DFT-HSE06 run on 312 MAX phase Ti3GeC2 finished: C33 = 367 GPa, C44 = 148 GPa, C66 = 146 GPa
DFT-PBE run on alpha-lithium oxide finished: C33 = 202 GPa, C44 = 55.2 GPa, C66 = 55.2 GPa [experiment: C44 67 GPa]
optB86b-vdW run on ferroelectric lithium niobate finished: C33 = 231 GPa, C44 = 59.7 GPa, C66 = 69.5 GPa [experiment: C33 245 GPa (single crystal, constant field), C44 60 GPa (trigonal, 298 K), C66 75 GPa (single crystal, from (c11-c12)/2)]
DFT-PBE run on tetragonal BaMn2P2 (space group I4/mmm) finished: C33 = 87.5 GPa, C44 = 34.4 GPa, C66 = 47.1 GPa
DFT (LDA) run on A15 trivanadium silicide finished: C33 = 246 GPa, C44 = 79.9 GPa, C66 = 79.9 GPa [experiment: C44 81 GPa (A15)]
r2SCAN+D3 run on hexagonal cadmium sulfide finished: C33 = 94.1 GPa, C44 = 14.2 GPa, C66 = 15.4 GPa [experiment: C33 93.8 GPa, C44 14.3 GPa (wurtzite, single crystal, isothermal, static bending and torsion), C66 16.3 GPa (wurtzite, single crystal)]
rev-vdW-DF2 run on monoclinic BeAlSiO4(OH) (space group P21/c) finished: C33 = 304 GPa, C44 = 102 GPa, C66 = 76.5 GPa
r2SCAN+D4 run on thorianite (thorium dioxide) finished: C33 = 375 GPa, C44 = 77.7 GPa, C66 = 77.7 GPa [experiment: C44 79.43 GPa (single crystal)]
OFR2 run on C15 CaAl2 (space group Fd-3m) finished: C33 = 122 GPa, C44 = 43.6 GPa, C66 = 43.6 GPa
PBE0 run on perovskite KMgF3 (space group Pm-3m) finished: C33 = 136 GPa, C44 = 48.1 GPa, C66 = 48.1 GPa [experiment: C44 49.83 GPa]
DFT-r2SCAN run on cubic sodium sulfide finished: C33 = 58.3 GPa, C44 = 21.0 GPa, C66 = 21.0 GPa [experiment: C44 21.3 GPa (antifluorite)]
DFT-r2SCAN run on titanite (calcium titanium silicate) (space group C2/c) finished: C33 = 257 GPa, C44 = 53.9 GPa, C66 = 72.0 GPa